{"compound": "orthorhombic InGa2As3", "space_group": "Cmc2_1", "method": "PBEsol+D3", "calculated energy gap [eV]": 0.00}
{"compound": "trigonal MgBeZn4S6", "space_group": "P3m1", "method": "revM06", "calculated energy gap [eV]": 5.29}
{"compound": "C5As4", "space_group": "R3c", "method": "PBEsol+D3(BJ)", "calculated energy gap [eV]": 1.97}
{"compound": "InAlAsSb", "space_group": "Pmm2", "system": "+2.4% uniaxial strain along [010], other dimensions held", "method": "HISS+SOC", "calculated energy gap [eV]": 0.93}
{"compound": "tetragonal Sr2IrH5", "space_group": "I4mm", "method": "DD-RSH-CAM", "calculated energy gap [eV]": 1.49}
{"compound": "monoclinic K3Sc3Se2STe3", "space_group": "Cm", "system": "uniaxial strain ε = -0.8% along [100]", "method": "HSE06", "calculated energy gap [eV]": 1.59}
{"compound": "monoclinic Zn2GaAl2", "space_group": "P2/m", "system": "fixed Mg2GaAl2 cell", "method": "r²SCAN", "calculated energy gap [eV]": 0.00}
{"compound": "rhombohedral Al7P2As4Sb", "space_group": "R3m", "method": "HSE06", "calculated energy gap [eV]": 0.93}
{"compound": "tetragonal Y2TiInN", "space_group": "P4/mmm", "system": "fixed Y2HfInN cell", "method": "HSE12s", "calculated energy gap [eV]": 0.00}
{"compound": "hexagonal MgGeTe2", "space_group": "P6_3mc", "method": "HSE06", "calculated energy gap [eV]": 1.53}
{"compound": "monoclinic Ca4H6BrCl", "space_group": "C2/m", "method": "DD-RSH-CAM", "calculated energy gap [eV]": 3.44}
{"compound": "triclinic In2Si2S3O3", "space_group": "P1", "method": "B3PW91", "calculated energy gap [eV]": 3.07}
{"compound": "NaCl-type magnesium telluride", "system": "(001) plane strained biaxially by +1.5%, remaining dimensions unchanged", "method": "HSE06", "calculated energy gap [eV]": 0.93, "experiment": "unstrained MgTe (F-43m): band gap 3.6 eV"}
{"compound": "rhombohedral GaZn2Ge", "space_group": "R3m", "method": "HISS", "calculated energy gap [eV]": 0.00}
{"compound": "orthorhombic AuHS", "space_group": "Aem2", "method": "DSH", "calculated energy gap [eV]": 3.29}
{"compound": "trigonal ordered AgIn0.5Ga0.5O2", "space_group": "P-3m1", "method": "GGA-PBEsol", "calculated energy gap [eV]": 0.37}
{"compound": "CsTlTeSe4", "space_group": "Cm", "method": "DD-r2SCANH", "calculated energy gap [eV]": 1.70}
{"compound": "monoclinic ZnGa2SeS3", "space_group": "Cm", "method": "SCAN+rVV10", "calculated energy gap [eV]": 1.98}
{"compound": "rhombohedral zirconia", "space_group": "R-3m", "method": "HSE06+D3(BJ)", "calculated energy gap [eV]": 5.66, "experiment": "ZrO2 (phase not stated): band gap 5.8 eV"}
{"compound": "alpha-nitrogen (N)", "system": "at 3 GPa", "method": "rev-vdW-DF2", "calculated energy gap [eV]": 6.69, "experiment": "N2 (Pa-3): optical gap 8.5 eV (film, 6 K, VUV absorption)"}
{"compound": "tetragonal VCo3Al2", "space_group": "P4/mmm", "system": "uniaxially strained by +2.4% along [001], zero transverse strain", "method": "TASK", "calculated energy gap [eV]": 0.00}
{"compound": "KRuO3", "space_group": "P21/m", "method": "PBEsol+DMFT", "calculated energy gap [eV]": 0.00}
{"compound": "tetragonal Ta3Tl", "space_group": "P4/mmm", "system": "at 3 GPa", "method": "HSE06", "calculated energy gap [eV]": 0.00}
{"compound": "orthorhombic Ca2CdSbBi", "space_group": "Cmc2_1", "method": "HSE06", "calculated energy gap [eV]": 0.66}
{"compound": "tetragonal LaRhAs", "space_group": "I4_1md", "method": "SCAN+rVV10", "calculated energy gap [eV]": 0.00}
{"compound": "TiVCu2Ge4", "space_group": "P4mm", "method": "HSE06", "calculated energy gap [eV]": 0.00}
{"compound": "tetragonal ordered Cs0.5K0.5LiS", "space_group": "P4mm", "method": "rSCAN", "calculated energy gap [eV]": 3.07}
{"compound": "cubic Sc4C3", "space_group": "I-43d", "method": "SG4", "calculated energy gap [eV]": 0.17}
{"compound": "Ge2SeTe", "space_group": "R3m", "system": "+2% biaxial strain in the (0001) plane", "method": "rev-vdW-DF2", "calculated energy gap [eV]": 0.53}
{"compound": "tetragonal Cu3Ag", "space_group": "I4/mmm", "system": "fixed Cu3In cell", "method": "HSEsol", "calculated energy gap [eV]": 0.00}
{"compound": "orthorhombic Lu2Sc2S3O4", "space_group": "Amm2", "method": "HSE06", "calculated energy gap [eV]": 2.96}
{"compound": "Fe5Ga", "space_group": "Cmmm", "method": "HSE06", "calculated energy gap [eV]": 0.00}